PBE gives alpha-AlLiO2 (R-3m) (at p = 6 GPa) an atomic volume of 7.9 Å^3/atom. As measured, AlLiO2 (P41212) at ambient pressure has a volume of 10.52 Å³/atom (diffraction).

rSCAN predicts that Ge-IV (at p = 8 GPa) has a mean density of states in a window of roughly ±0.2 eV centred on EF of 0.131 states/eV per atom and an enthalpy referenced to the diamond-type (A4) structure of 84.75 meV atom⁻¹.

PBEsol gives NiAs-type SnPt (P63/mmc) (ε_[0001] = -1.5%, uniaxial) a mean density of states in a window of roughly ±0.2 eV centred on EF of 0.362 states/eV per atom, an avg. Fermi velocity vF of 10.15 10⁵ m/s, an energy relative to the unstrained structure of 4.011 meV atom⁻¹ and a σ (uniaxial, tension positive) of -4.188 GPa.

LDA gives InGaP2 (P3m1) an atomic volume of 22.3 Å^3/atom.

LDA predicts that lautite (CuAsS) (under biaxial strain of +1% in the (001) plane) has a mean density of states in a window of roughly ±0.4 eV centred on EF of 0.113 states/eV per atom, an energy relative to the unstrained structure of 1.099 meV atom⁻¹ and an average in-plane normal stress (+ tensile, − compressive) of 0.998 GPa.

PBEsol gives trigonal Te (P3221) (-1.6% uniaxial strain along [1-100]) (remark: without LO-TO splitting) a highest-frequency Γ mode without LO–TO splitting of 125 cm⁻¹. In experiments on unstrained Te (P3221), the highest zone-centre phonon is 142 cm⁻¹ (Raman).

PBEsol gives CsAsF6 (R-3) a mass density of 3.894 g/cc, an avg. NN distance rNN of 1.932 Å, a c-axis length of 7.878 Å and a mean bond length between the Cs site and its 12 nearest neighbours of 3.181 Å. In experiments on it, c = 8.05 Å (single crystal, single-crystal X-ray diffraction).

revPBE predicts that L10 FeNi (P4/mmm) (ε_[001] = +2%, uniaxial) has a mean density of states in a window of roughly ±0.2 eV centred on EF of 0.650 states/eV per atom, an avg. Fermi velocity vF of 4.633 10⁵ m/s, a degree of spin polarisation around EF of -49.66 %, a highest spin moment of any atom of 2.694 Bohr magnetons, an energy relative to the unstrained structure of 2.790 meV atom⁻¹ and a σ (uniaxial, tension positive) of 4.138 GPa. Experiment gives unstrained Fe0.5Ni0.5 (alloy, Fm-3m) an ordered moment of 2.54 μB (single crystal, for Fe, 300 K, disordered, neutron scattering).

rVV10 gives Al6Cu2Co (P-3m1) a mean density of states in a window of roughly ±0.2 eV centred on EF of 0.388 states/eV per atom.

PBEsol predicts that HfTiCSi (Pmn21) (+1.2% biaxial strain in the (001) plane) has a unit cell dimension a of 3.076 Å, a cell parameter along the b axis of 7.038 Å, a c-axis length of 5.086 Å, a mass density of 8.036 g/cc, an avg. NN distance rNN of 2.237 Å and a min. Ti–1NN distance of 2.118 Å.

PBEsol gives CoMg3Si2O8 (Pmc21) (remark: doubtful) a mean density of states in a window of roughly ±0.4 eV centred on EF of 0.260 states/eV per atom and a degree of spin polarisation around EF of -99.96 %.

MACE-MPA-0 (machine-learned potential) gives Ta2O5 (Pmmn) (at p = 10 GPa) an atomic volume of 13.6 Å^3/atom. As measured, Ta2O5 (Pmmm) at ambient pressure has a volume of 12.73 Å³/atom (diffraction).